Simulation summary

| compound | space group | case | theory | remark | result | measured |
|---|---|---|---|---|---|---|
| scheelite-type YAsO4 | I41/a | (001) surface, 8.4 Å film | vdW-DF | - | calculated lowest direct bandgap 3.920 eV | - |
| ZrCaO3(11-20) slab | P3m1 | 3.5 Å film | LDA | - | nearest-neighbor distance averaged over all atoms 2.021 angstrom; geometric slab thickness excluding atomic radii 2.587 angstrom; minimum nearest-neighbour distance 1.976 angstrom | - |
| TaN | P-62m | (10-10) surface, 16.5 Å film | PBE | - | density of states N(E) averaged over approximately EF ± 0.2 eV 0.237 states/eV per atom | - |
| AlGa3As4 | P1 | neutral antisite As on the Ga sublattice (site 2 of 3), under +1% of biaxial strain in the (001) plane ({311} on the underlying cubic axes), 32-atom cell, from the pure elements | PBEsol | - | defect formation enthalpy ΔHf 1.9 eV | - |
| FeCu2GeS4 | I-42m | - | PBE | not the ground state | density of states N(E) averaged over approximately EF ± 0.4 eV 0.319 states/eV per atom; spin polarization ratio near the Fermi energy -48.63 %; max. atomic spin moment ms 2.994 Bohr magnetons | ordered moment = 3.5 μB (for Fe, give or take 0.3, at 4.2 K, by neutron diffraction, on a powder) |
| Ga3AsSb2 | P3m1 | Mg incorporated on the Ga sublattice (next to 3 As and 1 Sb), 1 in 12 | PBEsol | - | density of states N(E) averaged over approximately EF ± 0.4 eV 0.146 states/eV per atom | - |
| TaSiAs | P4/nmm | neutral As interstitial, 24-atom cell, from the pure elements | LDA | doubtful: it includes the strain energy of another functional's geometry | defect formation enthalpy ΔHf 6.5 eV | - |
| TaW2 | - | (10-10) film, about 8 Å thick ({211} on the underlying cubic axes), with Mo for the outermost W | PBEsol | - | vacuum work function 4.1 eV | - |